Computed values

Within DFT-PBE, the (11$\bar{2}$0) rhombohedral MnZnTe$_{2}$ surface (#160) (8.7 Å film) (remark: not the ground state) is found to have a largest spin moment on one atom of 4.569 μB.
orthorhombic PdPtGeSi (#31) was studied in DFT-PBEsol, where its formation energy equals -0.6 eV per atom.
Within PET-MAD-S 1.6 (machine-learned potential), a neutral La$_{Zn}$ center in monoclinic La$_{2}$Pd$_{2}$ZnSn (#7) (24-atom cell, from the pure elements) (remark: doubtful: it relaxed to a cell whose proportions differ from the given one's by over 8%) is found to have a formation energy of 1.3 eV.
the (100) orthorhombic PtNiSi$_{2}$ surface (#31) (5.2 Å film) was studied in DFT-r2SCAN, where its density of states within about 0.2 eV of the Fermi level equals 0.405 states/eV per atom.
the (11$\bar{2}$0) trigonal AlB$_{2}$P$_{2}$As surface (#156) (5.2 Å film) was studied in DFT-PBE, where its work function equals 5.3 eV.
the (111) L12 CuNi$_{3}$ surface (8.1 Å film) was studied in DFT-PBE (remark: doubtful), where its net magnetic moment equals 0.4 μB per atom.
Hf3Fe3PbGe2 (P-62m) was studied in DFT-PBE, where its density of states within about 0.4 eV of the Fermi level equals 0.737 states/eV per atom.
Within DFT-PBE, a N$_{C}$ center (next to 1 V) in trigonal InVC$_{2}$ (#156) (25% N) is found to have a density of states within about 0.4 eV of the Fermi level of 0.473 states/eV per atom, a spin polarisation near the Fermi level of 39.09 %, a net spin moment of the cell of 1.03 μB and a largest spin moment on one atom of 0.664 μB.
the (010) orthorhombic ordered Sn$_{0.5}$Ge$_{0.5}$N surface (#46) (3.8 Å film) was studied in DFT-PBEsol, where its ionization potential equals 5.0 eV.
Within DFT-PBE, wurtzite ZnO (P63mc) is found to have a volume of 12 Å³ per atom. Measurements on it find a volume of 11.90 Å³/atom (293 K, diffraction).
the (010) orthorhombic SrSnS$_{3}$ surface (#62) (3.9 Å film) was studied in DFT-r2SCAN, where its electron affinity equals 3.8 eV.
Within DFT-PBEsol, a two-dimensional (2D) nanosheet of HAlS$_{2}$ is found to have an ionization potential of 5.4 eV.